LiAgS (F-43m)
functional: MACE-MPA-0 (machine-learned potential)
volume: 18 Å³ per atom

Ti2GaS4 (Fd-3m), at 9 GPa
functional: SevenNet-l3i5 (machine-learned potential)
volume: 18 Å³ per atom

orthorhombic Ni₂GeSi (Pmn2₁)
functional: RPBE
density of states within about 0.2 eV of the Fermi level: 0.313 states/eV per atom

monoclinic TaNbSe₃ (P2₁/m), +3% uniaxial strain along [010]
functional: PET-OMAD-S (machine-learned potential)
energy relative to the unstrained cell: 5.000 meV/atom
uniaxial stress, positive in tension: 2.739 GPa

rhombohedral La₂Ag₄SnGa (R3̄m)
functional: LDA
density: 8.824 g/cm³
mean distance to the nearest neighbour: 2.926 Å
lattice constant a: 4.936 Å
lattice constant c: 24.02 Å
mean distance from the Sn site to its 8 nearest neighbours: 3.081 Å

orthorhombic HfGeNb₂O₈ (Pmm2)
functional: PBE
density of states within about 0.4 eV of the Fermi level: 0.412 states/eV per atom

Hf₂TeSeS₂, 2D form, +0.5% biaxial strain in its plane
functional: WC
ionization potential: 5.6 eV

trigonal K₂Sn₂PSb (P3m1)
functional: rev-vdW-DF2
elastic Debye temperature: 204.6 K

CuPt-ordered In₂PAs
functional: PBE+D3
energy relative to the P3m1 structure: -7.78 meV/atom

trigonal MoWN₂ (P3̄m1), -1.2% uniaxial strain along [0001]
functional: PW91
density of states within about 0.2 eV of the Fermi level: 0.440 states/eV per atom
mean Fermi velocity: 7.246 10⁵ m/s

InAlPSb (P3m1)
functional: PBE+D3(BJ)
elastic constant C33: 123.4 GPa
elastic constant C44: 22.11 GPa

K2PbSnI6 (P4/mmm)
functional: PBE
mean electron effective mass: 0.14 electron masses

ScNbSe4 (P-6m2)
functional: PET-MAD-S 1.6 (machine-learned potential)
remark: doubtful: it includes the strain energy of another functional's geometry
formation energy: -1.1 eV per atom

ScAl3O6 (Cm), +2.4% biaxial strain in the (100) plane
functional: vdW-DF-cx
hole mass (harmonic mean over directions): 3.693 m_e

tetragonal yttrium niobate (P4̄m2)
functional: PBE0
theoretical band gap: 3.9 eV
experimental value: YNbO4 (C2/c): optical gap 4.1 eV (absorbance spectrum)

tetragonal Ca₂BiTaO₆ (I4/m)
functional: PBEsol
theoretical smallest direct gap: 2.505 eV

wurtzite aluminum nitride, +1.2% shear strain between [0001] and [11-20]
functional: GLLB-SC
theoretical smallest direct gap: 6.533 eV
experimental value: unstrained AlN (adamantine, P63mc): band gap 6.2 eV (300 K)

ScAlN2 (C2/m)
functional: TPSS
theoretical smallest direct gap: 1.279 eV

hexagonal RuCo₃ (P6̄m2)
functional: WC
density of states within about 0.2 eV of the Fermi level: 1.186 states/eV per atom
mean Fermi velocity: 2.840 10⁵ m/s
spin polarisation near the Fermi level: -33.68 %
largest spin moment on one atom: 1.767 μB

tellurium-I, +1.5% biaxial strain in the (11-20) plane, other dimensions held
functional: LDA
remark: without LO-TO splitting
highest zone-center phonon frequency: 123 cm⁻¹
experimental value: unstrained Te (crystalline tellurium, P3121): highest zone-centre phonon 142 cm⁻¹ (Raman scattering)

tetragonal WO₂Te (P4/mmm)
functional: PBE
density of states within about 0.2 eV of the Fermi level: 0.139 states/eV per atom

trigonal HgCdZn₂O₄ (P3m1)
functional: PET-OMat-S (machine-learned potential)
bulk modulus: 98 GPa

PdNi3Ge4 (Pm), -2.25% uniaxial strain along [001]
functional: PBEsol
volume: 14 Å³ per atom

hexagonal Zr₂TiC (P6₃/mmc)
functional: SevenNet-0 (machine-learned potential)
bulk modulus: 105 GPa